We ran PBE+D3(BJ) on trigonal HfS<sub>5</sub>Se<sub>5</sub>V<sub>4</sub> (P3m1, No. 156) and found that its electronic density of states near the Fermi level (within about 0.4 eV) is 0.600 states/eV per atom and its maximum local spin moment is 0.982 μB.

When sarcopside-type Ni<sub>3</sub>O<sub>8</sub>P<sub>2</sub> (at a pressure of 3 GPa) is calculated with HSE06, the magnetic moment per atom is 0.46 μB/atom.

We ran PBE+U on monoclinic Sr<sub>3</sub>CoRhO<sub>6</sub> (strontium cobalt rhodium oxide) (C2/c, No. 15) and found that its magnetic moment per atom is 0.18 μB/atom.

We ran r2SCAN on rhombohedral CsRb<sub>2</sub>Ni<sub>3</sub>F<sub>9</sub> (cesium rubidium nickel fluoride) (R-3m, No. 166) and found that its magnetic moment per atom is 0.13 μB/atom.

We ran r2SCAN on rhombohedral RuNiSi<sub>4</sub> (ruthenium nickel silicide) (R-3m, No. 166) and found that its electronic density of states near the Fermi level (within about 0.2 eV) is 0.324 states/eV per atom.

We ran GW (G₀W₀@PBE) on cubic Rb<sub>2</sub>VNbO<sub>6</sub> (rubidium vanadium niobium oxide) (Fm-3m, No. 225) and found that its calculated direct band gap is 1.146 eV.

We ran LDA on Ge4SSeTe2 (Pm) (+2.25% shear strain between [100] and [010]) (remark: doubtful: the gap is so narrow that the bands may be inverted) and found that its average electron effective mass is 0.31 m_0.

When orthorhombic intermetallic HfZrW<sub>2</sub>Mo<sub>2</sub> (Imm2, No. 44) ((001)-plane biaxial strain: +2.25%) is calculated with PBEsol, the electronic density of states near the Fermi level (within about 0.2 eV) is 0.502 states/eV per atom, the energy relative to the unstrained structure is 15.78 meV per atom and the mean in-plane stress (negative in compression) is 6.165 GPa.

When cubic WC (tungsten carbide) (Fm-3m, No. 225) (-1.5% (110) biaxial strain, out-of-plane dimension fixed) is calculated with PBEsol, the average nearest-neighbor distance ⟨d<sub>NN</sub>⟩ is 2.140 angstrom, the minimum distance from W to its nearest neighbors is 2.140 angstrom and the longest W bond length in the first coordination shell is 2.156 angstrom.

We ran LDA on triclinic K<sub>2</sub>Li<sub>8</sub>NbO<sub>10</sub>Ta (P1, No. 1) ((010)-plane biaxial strain: -0.8%) and found that its volume is 10.2 A^3/atom.

When orthorhombic BaSrZr<sub>2</sub>O<sub>6</sub> (barium strontium zirconium oxide) (Pmm2, No. 25) is calculated with rigid-ion Morse (force field) (remark: doubtful), the lowest optical phonon frequency at Γ (imaginary shown as negative) is 75.84 1/cm.

We ran LDA on trigonal Pt<sub>2</sub>S<sub>7</sub>TeV<sub>2</sub> (P3m1, No. 156) and found that its magnetic moment per atom is 0.06 μB/atom.

In the lab, FeN (F-43m) shows a volume of 9.99 Å³/atom (diffraction). When NaCl-type FeN is calculated with WC (remark: not the ground state), the volume is 7.9 A^3/atom.

When Ba0.5Sr0.5TiO3 (alloy, Pm-3m) is measured, the optical gap is 3.2 eV (film, spin-coated at 8000 rpm on Si(100), annealed 850 C, reflectance Tauc plot). When BaSrTi2O6 (Imm2) is calculated with GW (G₀W₀@PBE), the calculated electronic band gap is 3.55 eV.

We ran PET-OMat-S (machine-learned potential) on orthorhombic Ca<sub>2</sub>I<sub>2</sub>MgN<sub>2</sub>Zn (Cmm2, No. 35) and found that its incompressibility is 37 GPa.

We ran PBEsol on trigonal ordered Sc<sub>0.25</sub>Al<sub>0.75</sub>N (P3m1, No. 156) and found that its lowest optical phonon frequency at Γ (imaginary shown as negative) is 119.6 1/cm.